Computed values

With HSE06+D3, we obtain for beta-mercury peroxide (temperature: 300) a HSE06 lattice thermal conductivity κ<sub>lat</sub> in the c direction at room temperature from the phonon Boltzmann equation of 2.36 W/mK.

With r2SCAN, we obtain for cubic NbBaO<sub>3</sub> a λ⟨ω²⟩ (r2SCAN, with any SOC correction) of 474 meV², a r2SCAN logarithmically averaged phonon energy ħω_log, with the spin-orbit coupling correction if any of 38.2 meV and a μ₀H_c(0 K) of 0 mT.

Calculations on monoclinic AgCO<sub>3</sub> (C2/c) with r2SCAN yield a formation energy of -0.92 eV per atom.

With G0W0 from r²SCAN (with r²SCAN's spin-orbit coupling added), we obtain for hexagonal BaBi<sub>2</sub>O<sub>7</sub>B<sub>2</sub> (P6<sub>3</sub>/m) a calculated G0W0+SOC direct band gap of 4.57 eV and a calculated ΔE<sub>g</sub> (direct minus fundamental, SOC-corrected G0W0) of 0.00 eV.

Calculations on orthorhombic MnAc<sub>2</sub>O<sub>5</sub> (Pnma) with HSE06 yield a calculated minimum direct energy gap of 4.00 eV.

With optB86b-vdW, we obtain for orthorhombic TeI<sub>3</sub>Cl (Pmn2<sub>1</sub>) a mass density of 4.64 g/cm^3 and an energy relative to the most stable decomposition products of 46 meV per atom.

With HSE06, with r²SCAN's spin-orbit correction, we obtain for monoclinic GaScO<sub>3</sub> (C2/m) (wavelength: 193, thickness: 2000, diameter: 50, bias: 3, gap: HSE06, bands: semilocal) a calculated photodiode band gap of 5.33 eV.

With r2SCAN, we obtain for the (114) surface of Mn3Co4Sn (I4/mmm) a WF of 4.37 eV.

Calculations on zinc-blende GaN (F-43m) with HSE06 yield a calculated energy gap of 3.00 eV. In the lab, it shows a band gap of 3.3 eV (zincblende, 0 K, direct).

With r²SCAN+rVV10, we obtain for the (105) surface of NaPb4S5 (Immm) a γ<sub>surf</sub> of 0.39 J m-2.

With r2SCAN, we obtain for tetragonal Al<sub>2</sub>ZnGeN<sub>4</sub> (I-42m) a mass density of 4.74 g/cm^3, an energy relative to the most stable decomposition products of 9 meV per atom and a cohesive energy E<sub>c</sub> of 4.94 eV per atom.

Calculations on tetragonal PbBe<sub>2</sub>SiAs<sub>4</sub> (I-4) (temperature: 300, mass of: Pb, mass: 118.7) with Boltzmann equation in r²SCAN, with Pb's mass set to 118.7 (remark: without scattering by electrons) yield a Tr(κ<sub>ph</sub>)/3 at room temperature from the phonon Boltzmann equation at the r2SCAN level, with one atomic species assigned a different mass of 26.69 W/mK, a lattice thermal conductivity along the most conductive direction at room temperature (BTE, r2SCAN, atomic mass of one element changed) of 28.54 W/mK, a lattice thermal conductivity along the least conductive direction at room temperature (BTE, r2SCAN, one element's atomic mass modified) of 22.98 W/mK, a ratio of κ<sub>ph</sub> along the most conductive direction to that along the least conductive at room temperature with one element assigned a different mass (Boltzmann transport, r²SCAN meta-GGA) of 1.24, a κ<sub>lat</sub> (avg., isotopically pure, 300 K, r2SCAN-BTE, mass of one element modified) of 26.79 W/mK and a lattice thermal conductivity along the a axis at room temperature from the Boltzmann transport equation in r2SCAN with the atomic mass of one element changed of 28.54 W/mK.

With r²SCAN, with independent particles, we obtain for tetragonal Sc<sub>2</sub>Ba<sub>3</sub>O<sub>7</sub> (I4/mmm) a k<sub>film</sub>(248 nm) of 0.03 and a 248 nm refractive index (RI) of the film of 2.25.

Calculations on cubic Ti<sub>3</sub>Sb with PBEsol yield a rigidity modulus of 30 GPa and a Young's modulus (Y) of 83 GPa.

With r²SCAN+rVV10, we obtain for β-indium monoselenide a mass density of 5.44 g/cm^3, an energy relative to the most stable decomposition products of -41 meV per atom and a cohesive energy E<sub>c</sub> of 3.33 eV per atom. As measured, it has a density of 5.55 g/cm³ (hexagonal).

Calculations on tetragonal Al<sub>2</sub>GeSe (I-42d) with r²SCAN+rVV10 yield a lattice thermal conductivity κ<sub>a</sub> at room temperature from r2SCAN BTE calculations of 24.37 W/mK, a κ<sub>L</sub> along b at room temperature (r2SCAN, phonon BTE) of 24.37 W/mK, a κ<sub>L</sub>,c(300 K) from DFT (r2SCAN) + phonon BTE of 22.77 W/mK, a Λ<sub>50</sub> at room temperature (phonon BTE, r2SCAN) of 261.6 nm, an isotropic average of the lattice thermal conductivity tensor at room temperature without isotopic disorder (phonon Boltzmann equation, r2SCAN meta-GGA) of 25.35 W/mK and a Γ<sub>4ph</sub>/Γ<sub>total</sub> of heat-carrying phonons at room temperature (r2SCAN, BTE) of 9.9 %.

With the Boltzmann equation for a metal (r²SCAN, scaled by Ziman's formula, with PBEsol's spin-orbit correction), we obtain for trigonal Zr<sub>2</sub>HfN<sub>3</sub> (P-3m1) (spin-orbit: if heavy) a phonon-limited resistivity at 77 K from the Ziman formula (r2SCAN, including any spin-orbit correction) of 1.91 μΩ cm.

Calculations on ThO2 (Fm-3m) with HSE06, on the structure from r²SCAN+rVV10, of the electrons alone, at long wavelengths yield a Δn (HSE06) of 0.000 and a n (HSE06) of 2.067. In the lab, it shows a refractive index of 2.2 (visible spectrum).

With G0W0 from r²SCAN, with spin-orbit coupling where it matters, averaged at 300 K, over all directions, we obtain for In4Se3S (R3m) (start: r²SCAN, carriers: electrons) an average electron effective mass (G0W0) of 0.152 m_0.

Calculations on hexagonal Al<sub>4</sub>Ru<sub>2</sub>Th<sub>3</sub> (P-62m) with r2SCAN yield a rigidity modulus of 44 GPa and a Young's modulus (Y) of 116 GPa.

With r2SCAN, we obtain for tetragonal Pt<sub>7</sub>ScGe<sub>2</sub> (I4/mmm) a V/N of 16.2 Å³/atom.

With r²SCANh, we obtain for rhombohedral VMg<sub>4</sub>O<sub>5</sub> (R-3m) a calculated energy gap of 3.07 eV.

Calculations on ZrCuSiAs-type ZnLaAsO with HSE06 yield a calculated energy gap of 1.31 eV. Experimentally, ZnLaAsO (P4/nmm) has a band gap of 1.5 eV (tetragonal ZrCuSiAs-type, quoted from earlier work).

Calculations on a (113)-oriented surface of monoclinic Pd<sub>8</sub>Co<sub>3</sub> (C2/m) with r2SCAN yield a WF of 4.91 eV.